Q: What does r²SCAN give for TmCrO4Cl [C2/m]?
A: The mean atomic volume is 15.4 A^3/atom.

Task: estimate the r²SCAN result for CdTeO4 [Pbcn, #60].
Answer: mean atomic volume 13.2 A^3/atom

Task: estimate the r²SCAN result for MnLiP3O9 [P212121, #19].
Answer: mean atomic volume 11.4 A^3/atom

Task: estimate the r2SCAN+rVV10 result for GaS (gallium sulfide) [P42/m, #84].
Answer: mean atomic volume 33.8 A^3/atom
Experimentally, GaS (P63/mmc) has a volume of 21.57 Å³/atom (diffraction).

Q: What does r²SCAN give for BiSbO3 [P21/c, #14]?
A: The mean atomic volume is 17.6 A^3/atom.

Q: What does r2SCAN+U give for W2Bi4TeO15 [C2/c, #15]?
A: The mean atomic volume is 13.4 A^3/atom.

Task: estimate the r2SCAN+rVV10 result for Ga2Th2NaGe2N2 [R-3m, #166].
Answer: mean atomic volume 20.1 A^3/atom

Task: estimate the r²SCAN result for SiO2 [Ibam, #72].
Answer: mean atomic volume 12.9 A^3/atom
Experimentally, SiO2 (P3121) has a volume of 12.58 Å³/atom (diffraction).

Task: estimate the r²SCAN result for anti-Ruddlesden–Popper Ca4As2O [I4/mmm, #139].
Answer: mean atomic volume 22.6 A^3/atom

Task: estimate the r²SCAN result for ordered Ta0.75Nb0.25N [P-6m2, #187].
Answer: mean atomic volume 10.8 A^3/atom

Task: estimate the r²SCAN result for Cs2BeAlTiO8As [P21, #4].
Answer: mean atomic volume 16.7 A^3/atom

Task: estimate the r²SCAN result for Zr9C2N4 [P-3c1, #165].
Answer: mean atomic volume 14.8 A^3/atom